DFT results

trigonal GdN3Y2 [P-3m1, trigonal] / GGA-PBEsol / atomic volume: 14.5 Å³ per atom
orthorhombic B4Hf3Ti [Cmmm, orthorhombic], 12 GPa / r²SCAN / atomic volume: 12.7 Å³ per atom
SnPtS2Se2 [P3m1] / rev-vdW-DF2 / atomic volume: 22.6 Å³ per atom
tetragonal BrCl3Na4 [I4/mmm, tetragonal], +0.75% (100) biaxial strain / MACE-MPA-0+D3(BJ) (machine-learned potential) / atomic volume: 23.1 Å³ per atom
tetragonal CoTa2 [I4/mcm, tetragonal], +2% (001) biaxial strain / EAM (force field) / atomic volume: 16.0 Å³ per atom; vs expt.: unstrained CoTa2 (I4/mcm): volume 15.49 Å³/atom (diffraction)
delafossite CuO2Y [R-3m, rhombohedral] / vdW-DF-cx / atomic volume: 15.2 Å³ per atom
orthorhombic CuLiS2 [Pnnm, orthorhombic], -1.5% (010) biaxial strain / GGA-PBEsol / atomic volume: 15.7 Å³ per atom
CrB [Pnma] / GGA-PBEsol / atomic volume: 8.2 Å³ per atom; vs expt.: CrB (Cmcm): volume 8.50 Å³/atom (diffraction)
hexagonal Cu2SSe [P-6m2, hexagonal] / PBE+U / atomic volume: 16.5 Å³ per atom
monoclinic Ga3GdO6 [Cm, monoclinic] / GGA-PBEsol / atomic volume: 12.1 Å³ per atom
rhombohedral MoNaOS [R3m, rhombohedral], -1% (0001) biaxial strain / r²SCAN / atomic volume: 13.5 Å³ per atom
orthorhombic BaNiZn [Pnma, orthorhombic] / GGA-PBE / atomic volume: 24.4 Å³ per atom
ZrSSe [P3m1], -2.4% uniaxial strain along [11-20] / PBE+D3(BJ) / atomic volume: 22.7 Å³ per atom
AlB7P8 [P-6m2] / GFN1-xTB (tight binding) / atomic volume: 17.2 Å³ per atom
tetragonal Al7Ga [P4/mmm, tetragonal] / optB86b-vdW / atomic volume: 16.6 Å³ per atom
spinel MgO4Rh2, uniaxial strain ∥ [001]: -1% / PET-OMat-S (machine-learned potential) / atomic volume: 11.4 Å³ per atom; vs expt.: unstrained MgO4Rh2 (Fd-3m): volume 11.08 Å³/atom (diffraction)
trigonal ReSSe [P3m1, trigonal] / PBE+D3(BJ) / atomic volume: 17.8 Å³ per atom
cubic BaBiLiO6Ti [F-43m, cubic], 12 GPa / PBE+U / atomic volume: 12.6 Å³ per atom
tetragonal HfO2, 20 GPa / r²SCAN / atomic volume: 10.1 Å³ per atom; vs expt.: HfO2 (P21/c) at ambient pressure: volume 11.53 Å³/atom (diffraction)
trigonal Al3AsNP [P3m1, trigonal] / revPBE / atomic volume: 18.4 Å³ per atom
Ta2Nb4AsP5 [Imm2] / GGA-PBEsol / atomic volume: 15.8 Å³ per atom
InAl2P3 [P3m1], at 8 GPa / SevenNet-l3i5 (machine-learned potential) / atomic volume: 20.5 Å³ per atom
cubic AuCdMgSn [F-43m, cubic] / SCAN / atomic volume: 20.4 Å³ per atom
cubic PbTiO3 [Pm-3m] / GGA-PBE / atomic volume: 12.5 Å³ per atom; vs expt.: PbTiO3 (P4mm): volume 12.67 Å³/atom (158 K, diffraction)
tetragonal BiGaO2Te [I4mm, tetragonal] / r²SCAN / atomic volume: 17.6 Å³ per atom
cubic Ag2MgSc [Fm-3m, cubic] / PET-OMat-S (machine-learned potential) / atomic volume: 19.3 Å³ per atom
trigonal Cd6S3SeTe2 [P3m1, trigonal] / Stillinger-Weber (force field) / atomic volume: 28.1 Å³ per atom
C2GeSi5 [Cm] / GFN1-xTB (tight binding) / atomic volume: 16.1 Å³ per atom
trigonal HfSSe [P3m1, trigonal], +1.5% (0001) biaxial strain / PBE+D3(BJ) / atomic volume: 23.4 Å³ per atom
Al2GaAs3 [Imm2] / r²SCAN / atomic volume: 22.8 Å³ per atom
orthorhombic O5SnW [Pmc2_1, orthorhombic], uniaxial strain ∥ [001]: -2% / GGA-PBEsol / atomic volume: 15.7 Å³ per atom
MgZnO2 [P3m1], P3m1 order with 50% unlike pairs / PBEsol+D3 / atomic volume: 11.7 Å³ per atom